We ran r2SCAN+D3(BJ) on the As_Se defect in ordered InTe₀.₅Se₀.₅ [#8] (sublattice concentration 1/9) and found that its lattice constant a is 11.81 Å, its lattice constant b is 4.274 Å, its lattice constant c is 5.010 Å, its mean distance from the doped site to its 3 nearest neighbours is 2.676 Å and its change in volume per atom is 0.012 %.

When the Va_Ni (q = 0) defect in Fe₈Pt₃Ni [#47] (48-atom simulation cell, with respect to the elemental phases) is calculated with GGA-PBEsol, the defect formation energy is 2.0 eV.

When the Nb_Ta defect (site 1 of 2) in HfTa₂MoC₃ [#160] (sublattice concentration 1/8) is calculated with r²SCAN, the density of states within about 0.4 eV of the Fermi level is 0.271 states/eV per atom.

We ran HSE12s on the Ta_Hf defect in a sheet of HfZr₂S₆ (sublattice concentration 1/4) and found that its ionization energy is 5.4 eV.

When the Nb_Cu defect in SrCuO₂ [#63] (sublattice concentration 1/8) is calculated with r²SCAN, the density of states within about 0.4 eV of the Fermi level is 0.240 states/eV per atom.

When the Oᵢ (q = 0) defect in SrSbAsO₆ [#149] (27-atom simulation cell, with respect to the elemental phases) is calculated with r²SCAN, the defect formation energy is 1.5 eV.

When RbAu₂PSe₄(010) surface [#23] (4.0 Å thick) is calculated with HSE, the surface energy is 0.1 J/m2.

We ran HSE on Ag₂PdO₂(110) surface [#12] (5.6 Å thick) (remark: doubtful: the cells may differ in a second way, such as a distortion that only some of them made, so their differences needn't come from the stated change) and found that its surface energy is 1.2 J/m2.

When the Cd_Au defect (5-fold site) in Sr₂Au₃Ga₄Bi [#21] (sublattice concentration 1/9) is calculated with MS-PBEl, the density of states within about 0.4 eV of the Fermi level is 0.362 states/eV per atom.

When MoRuGe₄(100) surface [#11] (18.9 Å thick) is calculated with r²SCAN, the mean distance to the nearest neighbour is 2.556 Å, the distance between the film's outermost nuclei is 17.92 Å and the shortest distance between two atoms is 2.494 Å.

We ran PET-OMAD-S+D3(BJ) (machine-learned potential) on Hg₂ZnSTe₂ [#119] and found that its volume is 28 Å³/atom.

When the Na_Ge defect (site 1 of 3) in CaGe₂O₅ [#2] (sublattice concentration 1/8) is calculated with r2SCAN+D3(BJ)-ATM, the net spin moment of the cell is 3 μB and the largest spin moment on one atom is 0.753 μB.

We ran MACE-MPA-0 (machine-learned potential) on HgP₂ [#194] and found that its shear modulus (Hill average) is 11.81 GPa, its Young's modulus (Hill average) is 29.38 GPa, its elastic constant C11 is 88.44 GPa, its elastic constant C12 is 35.53 GPa, its elastic constant C13 is 6.70 GPa and its elastic constant C33 is 6.91 GPa.

When Nb₃Hg₂ [#139] is calculated with PET-MAD-S 1.6 (machine-learned potential), the volume is 19 Å³/atom.

When a (001) slab of Au₂SnBi (film thickness ca. 8 Å, Miller–Bravais indices {10-10} in the hexagonal parent, In substitution at the outermost Bi positions) is calculated with GGA-PBEsol, the mean distance to the nearest neighbour is 2.772 Å, the height between the outermost atoms is 5.542 Å and the distance from a replaced site to the nearest atom of the rest of the film is 2.766 Å.

We ran HSE on lanthanum ferrite [#62] and found that its largest spin moment on one atom is 4.129 μB. Experimentally, LaFeO3 (Pnma) has an ordered moment of 4.65 μB (for Fe, 43 K, neutron powder diffraction).

When the (001) surface of LaIrZn [Pnma] (12.3 Å film) is calculated with optB88-vdW, the theoretical band gap is 0.0 eV.

We ran HSE on Ru substituting for Au in purple plague (AuAl2) [Fm-3m] (1 in 8) and found that its substitution energy is 0.1 eV.

We ran r2SCAN+SOC on the Zn_Ga defect (site 4 of 5) in InGa₅As₃Sb₃ [#1] (sublattice concentration 1/20) (remark: doubtful: it includes the strain energy of another functional's geometry) and found that its substitution energy is 0.4 eV.

We ran OFR2 on the Va_Si (q = 0) defect (next to 9 Si, 1 Ti, 2 W and 2 Zr) in ZrTiW₂Si₈ [#21] (24-atom simulation cell, with respect to the elemental phases) (remark: doubtful: it includes the strain energy of another functional's geometry) and found that its defect formation energy is 1.5 eV.

We ran HSE on K₂Na₃LiNi₂O₄ [#21] and found that its volume is 16 Å³/atom.

We ran N12-SX on Ti₃NbAl₁₂ [#229] (remark: doubtful: it includes the strain energy of another functional's geometry) and found that its energy of mixing from TiAl3 and NbAl3 in the Pm-3m structure is 1.806 meV/atom.

When CsCrSe₂(11-20) surface [#166] (9.6 Å thick) is calculated with PBEsol+DMFT, the largest lasting moment of a d shell in the paramagnet is 3.291 μB and the largest instantaneous moment of a d shell is 3.480 μB.

When LaSc₂Rh₉ [#12] is calculated with PET-OMAD-S (machine-learned potential), the lowest optical phonon at the zone centre (negative if imaginary) is 46.08 cm⁻¹.

We ran HSE on the Ti_La defect (site 1 of 2) in alpha-La₂W₂O₉ (sublattice concentration 1/4) and found that its lattice constant a is 6.996 Å, its lattice constant b is 7.357 Å, its lattice constant c is 7.293 Å, its mean distance from the doped site to its 9 nearest neighbours is 2.496 Å and its change in volume per atom is -2.500 %.

We ran HISS on GeSi₅(001) surface [#13] (H-capped slab of thickness 12.3 Å) and found that its theoretical band gap is 2.0 eV.

When Rb2AuCuTe2 [C2/m] is calculated with PET-OMAD-S (machine-learned potential), the bulk modulus is 14 GPa.

We ran HSE on the (010) surface of CuAlSeTe [Cc] (4.1 Å film) and found that its ionization energy is 6.3 eV.

We ran GGA-PBEsol on SbFeO₂F₂ [#15] and found that its largest spin moment on one atom is 3.839 μB.

We ran HSE on the Bi_Sr (q = 0) defect in SrBi₂ZrO₆ [#146] (40-atom simulation cell, with respect to the elemental phases) and found that its defect formation energy is 5.3 eV.

We ran GGA-PBEsol on LaCrCl₃F₃ [#42] (remark: doubtful: the cell and its end members may not have kept one structure) and found that its energy of mixing from LaCrF6 and LaCrCl6 in the Fm-3m structure is 5.908 meV/atom.

We ran r²SCAN on NaBC(11-20) surface [#194] (5.6 Å thick) and found that its electron affinity is 1.8 eV.